PbZrO3 (lead zirconate) [Pm-3m], P = 5 GPa / PET-MAD-S 1.6 (machine-learned potential) / bulk modulus 191 GPa; vs measured: PbZrO3 (Pbam) at ambient pressure: bulk modulus 102 GPa
Ge2BiInS5 [P3m1] / rVV10 / bulk modulus 42 GPa
CrH2 [Fm-3m] / DFT (LDA) (remark: not the ground state; doubtful) / bulk modulus 226 GPa
Te (tellurium) [Pm-3m] / RPBE+D3 / bulk modulus 53 GPa; vs measured: Te (P3121): bulk modulus 23 GPa (measurement temperature between 1 and 300 K)
AgNiCu2 [R3m] / MACE-MPA-0 (machine-learned potential) / bulk modulus 125 GPa
Mo2La3N3O4 [Immm] / PET-OMAD-S (machine-learned potential) / bulk modulus 174 GPa
TiZr2SiO8 [Cmmm] / DFT (r2SCAN) / bulk modulus 240 GPa
Mo2TaSc [P2/m] / PET-OMAD-S (machine-learned potential) / bulk modulus 165 GPa
FeRhAl2 [Fm-3m] / PET-OMat-S (machine-learned potential) / bulk modulus 188 GPa
PbLi3 [Fm-3m] / DFT-PBE / bulk modulus 25 GPa
AlInAsSb [Pmm2], cell parameters taken from InGaAsSb / PBE+D4 / bulk modulus 53 GPa
LiInTe2 (lithium indium telluride) [R3m] / MACE-MPA-0 (machine-learned potential) / bulk modulus 23 GPa
GeHf5N8 [F-43m] / PET-OMAD-S (machine-learned potential) / bulk modulus 219 GPa
GaIn2LuO6 [P-6m2], cell parameters taken from ScIn2GaO6 / DFT-PBE / bulk modulus 187 GPa
Al2GaAs3 [I-4m2], cell parameters taken from GaAl2P3 / PET-MAD-S 1.6 (machine-learned potential) / bulk modulus 110 GPa
LiBaBi [P-6m2] / MACE-MPA-0 (machine-learned potential) / bulk modulus 24 GPa
Al3As2Sb [Imm2] / DFT-PBEsol / bulk modulus 65 GPa
TaLi2SbO6 [R3] / MACE-MPA-0 (machine-learned potential) / bulk modulus 123 GPa
ZnGeN2 (zinc germanium nitride) [R3m] / MACE-MPA-0 (machine-learned potential) / bulk modulus 147 GPa
Sr3AsBi [Pm-3m] / r2SCAN+SOC / bulk modulus 30 GPa
Au [Fm-3m] / DFT (LDA) / bulk modulus 191 GPa; vs measured: bulk modulus 166 GPa (298 K)
HfSiC2 [P3m1] / PET-OMat-S (machine-learned potential) / bulk modulus 163 GPa
cesium-I / DFT (r2SCAN) / bulk modulus 2 GPa; vs measured: bulk modulus 2 GPa (measurement temperature between 1 and 300 K)
InGa3P4 [P-4m2] / DFT-PBEsol / bulk modulus 80 GPa
AgFeNdSi3 [P-6m2] / PET-OMat-S (machine-learned potential) / bulk modulus 97 GPa
NbVTe5 [Amm2] / PET-OMat-S (machine-learned potential) / bulk modulus 38 GPa
cubic magnesium stannide / r2SCAN+rVV10 / bulk modulus 47 GPa; vs measured: bulk modulus 41.66 GPa (298 K, adiabatic)
ZnMgSSe [R3m] / DFT-PBE / bulk modulus 56 GPa
SiSe2 (silicon diselenide) [I-42d] / DFT-PBE / bulk modulus 19 GPa
L10 iron platinum / MACE-MPA-0 (machine-learned potential) / bulk modulus 208 GPa; vs measured: FePt (L1_0 tetragonal, P4/mmm): bulk modulus 231 GPa (300 K, high-pressure synchrotron powder XRD)
wurtzite SiGe / DFT-PBEsol / bulk modulus 82 GPa
2H-zinc selenide / DFT-PBEsol / bulk modulus 65 GPa; vs measured: ZnSe (cubic, F-43m): bulk modulus 59.5 GPa (single crystal, 298 K, from single-crystal elastic constants at constant E)